When Bi substituting for Ag in tetragonal GaAgS2 (25% Bi) is calculated with HSE06 (remark: doubtful: a hybrid seldom loses a moment, so this one has probably kept a false state from its start), the calculated widest band gap in the vicinity of the Fermi level is 1.463 eV, the calculated E_LUMO − E_HOMO is 0.000 eV, the net spin magnetization integrated over the cell is 0.001 μ_B and the maximum site-projected spin moment is 0.001 μ_B. In experiments on undoped GaAgS2 (I-42d), the band gap is 2.56 eV.
When NaBa2Ni3O6 (Fmmm) is calculated with HISS (remark: doubtful), the calculated widest band gap in the vicinity of the Fermi level is 2.770 eV.
When Sb substituting for Te (site 5 of 6) in Zn5MgTe6 (P3m1) (1 in 18) is calculated with HSE06 (remark: doubtful), the calculated widest band gap in the vicinity of the Fermi level is 1.903 eV, the net spin magnetization integrated over the cell is 0.000 μ_B and the maximum site-projected spin moment is 0.000 μ_B.
We ran N12 on V substituting for Cd in wurtzite CdTe (P63mc) (1 in 18) (remark: doubtful: the moment doesn't fit the electron count, so bands are partly filled on this k-mesh) and found that its calculated widest band gap in the vicinity of the Fermi level is 0.445 eV and its calculated E_LUMO − E_HOMO is 0.000 eV. Experiment gives CdTe (wurtzite, P63mc) a band gap of 1.53 eV (nanostructure, micro-photoluminescence).
We ran GW (G0W0@r2SCAN) on Mg substituting for Ca (6-fold site) in PdCa4O6 (R-3c) (1 in 16) and found that its calculated widest band gap in the vicinity of the Fermi level is 3.976 eV and its calculated E_LUMO − E_HOMO is 3.976 eV.
We ran WC on ordered MgSe0.5Te0.5 (R3m) and found that its calculated widest band gap in the vicinity of the Fermi level is 1.764 eV and its calculated E_LUMO − E_HOMO is 1.764 eV.
When In substituting for Al (site 1 of 3) in Al3B3P4As2 (Cm) (1 in 6) is calculated with LDA, the calculated widest band gap in the vicinity of the Fermi level is 0.278 eV and the calculated E_LUMO − E_HOMO is 0.278 eV.
We ran r2SCAN on Zn2SnMgO4 (Cm) and found that its calculated widest band gap in the vicinity of the Fermi level is 1.791 eV and its calculated E_LUMO − E_HOMO is 1.791 eV.